Simulation summary

Formula & Symmetry & System & experiment & Functional & Remark & Result \\
\hline
monoclinic TaVSi4 & P2 & +3% (001) biaxial strain & - & DFT (PBEsol) & - & density of states within about 0.4 eV of the Fermi energy 0.407 states/eV per atom \\
rhombohedral ordered Sn0.375Si0.125Ge0.5 & R3 & +2% equibiaxial strain in (0001), other strain components zero & - & DFT (PBEsol) & - & density of states within about 0.2 eV of the Fermi energy 0.354 states/eV per atom; ΔE vs. the undeformed cell 4.447 meV atom⁻¹; average in-plane stress (tensile positive) 1.328 GPa \\
Pd3Sn & Pmmn & - & - & DFT (PBEsol) & - & theoretical VBM–CBM gap 0.00 eV \\
RuCo3NiSi10 & Imm2 & - & - & DFT (PBEsol) & - & V/N 13.0 A^3/atom \\
tetragonal CuZn2AlS4 & I-42m & - & - & PET-MAD-S 1.6 (machine-learned potential) & - & lowest optical-branch frequency at the BZ center (negative for an imaginary mode) 80.71 cm^-1 \\
orthorhombic Cu2Zn3O5 & Imm2 & - & - & SevenNet-l3i5 (machine-learned potential) & - & lowest optical-branch frequency at the BZ center (negative for an imaginary mode) 51.21 cm^-1 \\
ScSnSbTe4 & - & two-dimensional crystal & - & HSE06 hybrid DFT & doubtful & IP 4.44 eV \\
tetragonal PrAlSn & I41md & +3% (001) biaxial strain & - & SevenNet-0 (machine-learned potential) & - & ΔE vs. the undeformed cell 8.485 meV atom⁻¹; average in-plane stress (tensile positive) 1.735 GPa \\
Al5Ga3N8 & P-4 & -2.4% biaxial strain in the (100) plane & - & r2SCAN meta-GGA & - & theoretical VBM–CBM gap 3.77 eV \\
cubic ordered Mg0.75Zn0.25O & Pm-3m & +2.4% uniaxial deformation along [111] & - & RPBE & - & theoretical VBM–CBM gap 2.11 eV \\
tetragonal GaAl2 & I4/mmm & 2.5 GPa & - & WC & - & theoretical VBM–CBM gap 0.00 eV \\
hexagonal lithium phosphide & P6/mmm & - & Li3P (P63/mmc): volume 14.63 Å³/atom (167 K, diffraction) & DFT (PBE) & - & V/N 20.0 A^3/atom \\
epsilon-tantalum nitride & P-62m & -3% (0001) biaxial strain & unstrained TaN (ε, hexagonal, P-62m): band gap 0 eV (a metal, no gap) & rVV10 & - & theoretical VBM–CBM gap 0.00 eV \\
tetragonal Ta3W3N4 & P4mm & +1% uniaxial deformation along [110] & - & DFT (PBEsol) & - & density of states within about 0.2 eV of the Fermi energy 0.306 states/eV per atom; ΔE vs. the undeformed cell 2.315 meV atom⁻¹; uniaxial stress (+ tensile, − compressive) 6.405 GPa \\
monoclinic Ti4AlSi3 & Pm & -2.4% equibiaxial strain in (010), other strain components zero & - & LAK & - & density of states within about 0.2 eV of the Fermi energy 0.479 states/eV per atom \\
CrNbTe2O10 & P4 & - & - & CHGNet 0.3.0 (machine-learned potential) & - & lowest optical-branch frequency at the BZ center (negative for an imaginary mode) -106.5 cm^-1 \\